With DFT (PBEsol), we obtain for SrMo<sub>2</sub>SiGeC (space group P4mm) a volume of 16 Å³/atom.

With r2SCAN meta-GGA, we obtain for NaCuC<sub>2</sub> (space group P4/mmm) (uniaxial strain ∥ [100]: -0.5%) a volume of 17 Å³/atom.

With MS1, we obtain for Mg3ZnTe4 (space group P-43m) a volume of 33 Å³/atom.

Calculations on Cd5HgS4Se2 (space group P-3m1) with r2SCAN meta-GGA yield a volume of 21 Å³/atom.

Calculations on CdHfN<sub>2</sub> (space group R-3m) with SCAN+rVV10 yield a volume of 12 Å³/atom.

With DFT (PBEsol), we obtain for CsYSe<sub>2</sub> (space group P-3m1) a volume of 32 Å³/atom.

Calculations on Sr<sub>2</sub>CdAsSb (space group Cmc2<sub>1</sub>) with HSE06 hybrid DFT yield a volume of 32 Å³/atom.

Calculations on LaIrP (space group P6<sub>3</sub>/mmc) with WC yield a volume of 20 Å³/atom.

With DFT (PBEsol), we obtain for NiSn (space group P63/mmc) a volume of 17 Å³/atom. In the lab, it shows a volume of 18.18 Å³/atom (diffraction).

Calculations on 1T-PdSe<sub>2</sub> (2 GPa) with r²SCAN+rVV10 yield a volume of 19 Å³/atom. Experiment gives PdSe2 (Pbca) at ambient pressure a volume of 21.20 Å³/atom (diffraction).

With DFT (PBEsol), we obtain for KNa<sub>2</sub>Au<sub>3</sub>C<sub>6</sub> (space group C2/m) a volume of 20 Å³/atom.

With SevenNet-l3i5 (machine-learned potential), we obtain for VCrPt<sub>4</sub> (space group Pmmm) (uniaxial strain ∥ [010]: -1.5%) a volume of 15 Å³/atom.

With r²SCAN+SOC, we obtain for Ba3SnS4 (space group Pmm2) a volume of 31 Å³/atom.

Calculations on Ca<sub>5</sub>Au<sub>2</sub>O<sub>8</sub> (space group I4/mmm) with r2SCAN meta-GGA yield a volume of 13 Å³/atom.

With DFT (PBEsol), we obtain for Cd<sub>2</sub>Hg<sub>2</sub>SeS<sub>2</sub>Te (space group Pm) a volume of 28 Å³/atom.

Calculations on SrAl<sub>2</sub>S<sub>4</sub> (space group I422) with PET-OMat-S (machine-learned potential) yield a volume of 24 Å³/atom.

Calculations on Si5C2Ge3 (space group R3m) with HSE12s yield a volume of 16 Å³/atom.

Calculations on Mg4Rh3Ir (space group R-3m) with BEEF-vdW yield a volume of 15 Å³/atom.

Calculations on In3Ga2N4As (space group R3m) (+2.25% uniaxial strain along [0001]) with r2SCAN meta-GGA yield a volume of 16 Å³/atom.

Calculations on YGaF<sub>6</sub> (space group Fm-3m) with MS-B86bl yield a volume of 17 Å³/atom.

With PET-OMat-S (machine-learned potential), we obtain for TiAl3-type VPt<sub>3</sub> (uniaxial strain ∥ [110]: +1.5%) a volume of 15 Å³/atom. Measurements on unstrained VPt3 (I4/mmm) find a volume of 14.58 Å³/atom (diffraction).

Calculations on monoclinic Ga<sub>2</sub>S<sub>3</sub> with PET-OMat-S (machine-learned potential) yield a volume of 23 Å³/atom. In experiments on it, the volume is 21.34 Å³/atom (294 K, diffraction).

With MACE-MPA-0 (machine-learned potential), we obtain for ScInZr<sub>2</sub>O<sub>4</sub> (space group Cmmm) a volume of 13 Å³/atom.

Calculations on AlCl₅H₂ (space group P1) with rVV10 yield a volume of 22 Å³/atom.

Calculations on Sr<sub>2</sub>CrNbO<sub>6</sub> (space group C2/m) (6 GPa) with MACE-MPA-0 (machine-learned potential) (remark: not the ground state) yield a volume of 12 Å³/atom.

Calculations on Co2C (space group Pnnm) (-0.75% biaxial strain in the (001) plane) with HSE06 hybrid DFT yield a volume of 9 Å³/atom. Experimentally, unstrained Co2C (Pnnm) has a volume of 9.38 Å³/atom (diffraction).

With DFT (PBEsol), we obtain for TiMo<sub>2</sub> (space group Cmmm) a volume of 15 Å³/atom.

With DFT (PBEsol), we obtain for Si2CGe (space group I-42d) a volume of 15 Å³/atom.

With DFT (PBEsol), we obtain for AgTlI2 (space group I4/mcm) a volume of 32 Å³/atom. Measurements on it find a volume of 33.30 Å³/atom (diffraction).

With r2SCAN meta-GGA, we obtain for Sn3GeC2 (space group I-4m2) a volume of 20 Å³/atom.

Calculations on ordered Sr<sub>0.5</sub>Ca<sub>0.5</sub>Y<sub>2</sub>Ag<sub>2</sub>Au (space group Imm2) with HSE06 hybrid DFT yield a volume of 25 Å³/atom.

With PET-OMat-S (machine-learned potential), we obtain for BiO<sub>2</sub> (space group C2/c) (uniaxial strain ∥ [100]: -2.4%) a volume of 15 Å³/atom. Measurements on unstrained BiO2 (C2/c) find a volume of 13.98 Å³/atom (diffraction).